Simulation summary

At the HSE06@PBE level, GeCN2O in P21, no. 4 ([100], [010] shear strain component = +1.5%) shows a computed smallest direct gap of 5.752 eV.
According to HSEsol, Ga2InScO6 in P-3m1, no. 164 has a computed smallest direct gap of 3.918 eV.
According to HSE06@PBE, CaF2 (calcium difluoride) in Fm-3m, no. 225 ((001) in-plane biaxial strain of -2.4%) has a computed smallest direct gap of 9.882 eV. Experimentally, unstrained CaF2 (Fm-3m) has a smallest direct gap of 12.1 eV (far-UV reflectance).
According to rev-vdW-DF2, Sn2SeTe in Amm2, no. 38 (remark: doubtful) has a computed smallest direct gap of 0.532 eV.
At the DFT (PBEsol) level, Al2AsSb in R3m (+1% biaxial strain in the (0001) plane) shows a computed smallest direct gap of 0.364 eV.
According to DFT (PBE), Li3PS2Se2 in Fmm2, no. 42 ([001] axis strained uniaxially by -3%) has a computed smallest direct gap of 1.674 eV.
At the GW (G0W0@PBE) level, half-Heusler SnPtTi shows a computed smallest direct gap of 1.774 eV.
According to DFT (PBEsol), Ga5P4As in R3m, no. 160 (external pressure of 1 GPa) has a computed smallest direct gap of 1.310 eV. In the lab, GaP0.8As0.2 (alloy, F-43m) shows a smallest direct gap of 2.44 eV (polycrystal, 1e+17 carriers per cm³, 300 K, electroreflectance).
According to GW (G0W0@PBE), ZrGeSi2O8 in C2/m, no. 12 has a computed smallest direct gap of 5.026 eV.
According to PBE0@PBE, K2NiF4-type dibarium stannate ((001) biaxial strain, ε∥ = -3.6%, ε⊥ = 0) has a computed smallest direct gap of 5.672 eV.
According to DFT-LDA, AlBN2 in P-6m2, no. 187 (external pressure of 6 GPa) has a computed smallest direct gap of 1.917 eV.
According to WC, HfSiC2 in P3m1, no. 156 has a computed smallest direct gap of 1.167 eV.